Crystal & Space group & Case & Theory & Remark & Result & measured \\
\hline
monoclinic tantalum diarsenide (100) surface & C2/m & t$_{film}$ = 12.3 Å & rSCAN & doubtful: it includes the strain energy of another functional's geometry & E$_{surf}$ 1.62 J m-2 & - \\
Li3In & Fm-3m & - & r²SCAN & doubtful: it includes the strain energy of another functional's geometry & formation energy -0.30 eV per atom & - \\
trigonal ordered GaP$_{0.5}$Sb$_{0.5}$ & P3m1 & $\mathrm{Si_{Ga}}$ defect (next to 3 P and 1 Sb), 1-in-18 replacement & BLYP & doubtful: it includes the strain energy of another functional's geometry & ΔE$_{sub}$ 1.25 eV & - \\
hexagonal NbZr$_2$HfN$_4$ & P$\bar{6}$m2 & - & MACE-MPA-0 (machine-learned potential) & - & formation energy -1.59 eV per atom & - \\
Al2PAs & Cm & Ga substituting for Al (next to 1 As and 3 P), under -3.6% of biaxial strain in the (11-20) plane ({110} on the underlying cubic axes), 1 in 18 & PBE & doubtful: it includes the strain energy of another functional's geometry & ΔE$_{sub}$ 0.46 eV & - \\
trigonal ordered Mg$_{0.25}$Zn$_{0.75}$O & P3m1 & - & PBEsol & - & a 3.248 Å; lattice constant c 10.35 Å; density ρ 4.996 g/cc; mean NN distance 1.971 Å; min. internuclear distance 1.960 Å & - \\
InAlSO2 & P1 & - & r2SCAN+D3(BJ) & - & V/N 16.2 Å³ per atom & - \\
MnP-type molybdenum monoarsenide (001) surface & Pnma & t$_{film}$ = 6.4 Å & PW91 & - & DOS near E$_F$ (about ±0.2 eV) 0.999 states/eV per atom & - \\
rhombohedral BiSbTe$_3$ & R3m & atomically thin sheet, 1-layer slab & HSE06 & - & calculated minimum direct energy gap 1.340 eV & - \\
GaSc3SeTe5 & Pm & - & PBE & - & formation energy -1.02 eV per atom & - \\
orthorhombic WCrN$_2$ & Pmm2 & - & PBE & doubtful & V/N 9.3 Å³ per atom & - \\
C & R-3m & neutral C vacancy (site 1 of 2), 36-atom cell & SCC-DFTB+LJ (tight binding) & doubtful: the moment doesn't fit the electron count, so bands are partly filled on this k-mesh & net spin magnetisation per cell 1.621 μB; largest atomic spin magnetic moment 0.394 μB & - \\
TiMoWReS8 & Pmm2 & - & GFN1-xTB (tight binding) & doubtful: it relaxed to a cell whose proportions differ from the given one's by over 8% & DOS near E$_F$ (about ±0.4 eV) 0.509 states/eV per atom; ΔH$_{mix}$ relative to TiMo$_2$ReS$_8$ (Pmm2) and TiW$_2$ReS$_8$ (Pmm2) -20.91 meV per atom & - \\
tetragonal Ti$_2$ZrN$_3$ (110) surface & I4/mmm & t$_{film}$ = 8.7 Å & r²SCAN & doubtful: it includes the strain energy of another functional's geometry & E$_{surf}$ 1.41 J m-2 & - \\
ordered W$_{0.5}$Mo$_{0.5}$S$_2$ & - & $\mathrm{Ga_{W}}$ defect in a sheet, Ga doping level: 25% & PBEsol & - & electron work function 5.64 eV & - \\
Sr2SnS4 & Ama2 & - & PBE & - & a 10.12 Å; b-axis length 10.53 Å; lattice constant c 7.323 Å & a = 9.977, b = 10.311, c = 7.243 Å (diffraction, on the paper's own axes) \\
Bi1 Nb1 Te4 & Imma & (110)-oriented surface, 5.7 Å thick & PBEsol & - & mean NN distance 2.701 Å; film thickness (nucleus to nucleus) 3.498 Å; min. internuclear distance 2.623 Å & - \\
Ta2AsP & Imm2 & - & PBE & - & G$_{VRH}$ 106.2 GPa; E$_{VRH}$ 268.6 GPa & - \\
zinc-blende aluminum antimonide (110) surface & - & t$_{film}$ = 4.4 Å & LDA & - & E$_{surf}$ 0.62 J m-2 & - \\
FeSi-type SnRh (001) surface & - & t$_{film}$ = 7.6 Å & PBEsol & doubtful: it includes the strain energy of another functional's geometry & E$_{surf}$ 1.20 J m-2 & - \\
rock-salt tin carbide (001) surface & - & t$_{film}$ = 11.9 Å & PBE & - & electron work function 4.12 eV & - \\
orthorhombic RuCo & Cmcm & - & MACE-MPA-0 (machine-learned potential) & - & V/N 12.4 Å³ per atom & - \\
diamond cubic silicon (001) surface & - & hydrogen-terminated film, 5.4 Å thick & LDA & - & valence band maximum below the vacuum level 5.49 eV & - \\
monoclinic ordered Sn$_{0.25}$Ge$_{0.75}$O$_2$ & C2/m & - & r²SCAN & - & formation energy -1.84 eV per atom & - \\